HSE03 predicts that the point defect Ge_Si in wurtz-stannite Cu2FeSiS4 (sublattice concentration 1/4) has a calculated widest DOS gap near the Fermi level E_F of 1.729 eV, a calculated HOMO-LUMO gap of 1.729 eV, a net spin magnetic moment per cell of 16 μ_B and a maximum site-projected spin moment of 3.481 μ_B.
rVV10 gives 2H β-GaSe a calculated widest DOS gap near the Fermi level E_F of 0.351 eV and a calculated HOMO-LUMO gap of 0.351 eV. In the lab, it shows a band gap of 1.98 eV (295 K, optical absorption).
HSE06 gives the point defect Cu_Ni in La2NiPtO6 in C2/m, no. 12 (sublattice concentration 1/4) (remark: not the ground state; doubtful) a calculated widest DOS gap near the Fermi level E_F of 2.117 eV.
HSE06 gives BaSc2O4 in I41/amd, no. 141 a calculated widest DOS gap near the Fermi level E_F of 4.851 eV and a calculated HOMO-LUMO gap of 4.851 eV.
evGW@r²SCAN gives a neutral Se-on-Si antisite in Na2BaSiSe4 in I-42m (32-atom cell) a calculated widest DOS gap near the Fermi level E_F of 2.614 eV and a calculated HOMO-LUMO gap of 2.614 eV.
HSE06 gives In4Ga4As7Sb in Pm, no. 6 a calculated widest DOS gap near the Fermi level E_F of 0.206 eV and a calculated HOMO-LUMO gap of 0.206 eV.
PBEsol+D3(BJ) gives MgLuAlO4 in R3m, no. 160 a calculated widest DOS gap near the Fermi level E_F of 3.615 eV and a calculated HOMO-LUMO gap of 3.615 eV.
PBEsol+U gives the neutral point defect V_O (4-fold site) in NaBiTi2O6 in P4mm, no. 99 (calculated in a cell of 30 atoms) a calculated widest DOS gap near the Fermi level E_F of 1.313 eV and a calculated HOMO-LUMO gap of 1.269 eV. As measured, undoped Bi0.5Na0.5TiO3 (rhombohedral perovskite, R3c) has a band gap of 3.3 eV.
HSE06 gives a neutral P-on-Mg antisite in MgAgP in F-43m (24-atom cell) a calculated widest DOS gap near the Fermi level E_F of 0.345 eV and a calculated HOMO-LUMO gap of 0.000 eV.
GW (G0W0@r²SCAN) predicts that ZnIn2S2Se2 in P1, no. 1 has a calculated widest DOS gap near the Fermi level E_F of 2.235 eV and a calculated HOMO-LUMO gap of 2.235 eV.
HSE06 gives the point defect As_Sb in CsNaSb in I4/mmm, no. 139 (sublattice concentration 1/10) (remark: doubtful) a calculated widest DOS gap near the Fermi level E_F of 0.434 eV and a calculated HOMO-LUMO gap of 0.434 eV.
GGA-PBEsol gives Cd substituting for B in CuBS2 in I-42d (1 in 10) a calculated widest DOS gap near the Fermi level E_F of 1.831 eV and a calculated HOMO-LUMO gap of 0.000 eV. When CuBS2 (I-42d) is measured, the optical gap is 3.61 eV (at an unstated temperature, by diffuse reflectance, on a powder).
HSE06 predicts that the point defect Cd_Mn in CsMnF4 in P4/n, no. 85 (sublattice concentration 1/4) has a calculated widest DOS gap near the Fermi level E_F of 3.743 eV, a calculated HOMO-LUMO gap of 3.743 eV, a net spin magnetic moment per cell of 11 μ_B and a maximum site-projected spin moment of 3.425 μ_B.
HSE06 gives Ag substituting for Cd (site 3 of 4) in Cd4Zn2SeTe5 in P1 (1 in 8) a calculated widest DOS gap near the Fermi level E_F of 1.135 eV and a calculated HOMO-LUMO gap of 0.000 eV.
HSE06 gives S substituting for Se (next to 1 Cd, 2 Hg and 1 Zn) in Cd2HgZn3Se6 in Cm (1 in 18) a calculated widest DOS gap near the Fermi level E_F of 1.495 eV and a calculated HOMO-LUMO gap of 1.495 eV.
HSE06 predicts that the point defect Zr_Sc (site 2 of 2) in Y2Sc2GaN5 in R3m, no. 160 (sublattice concentration 1/6) has a calculated widest DOS gap near the Fermi level E_F of 1.057 eV and a calculated HOMO-LUMO gap of 0.000 eV.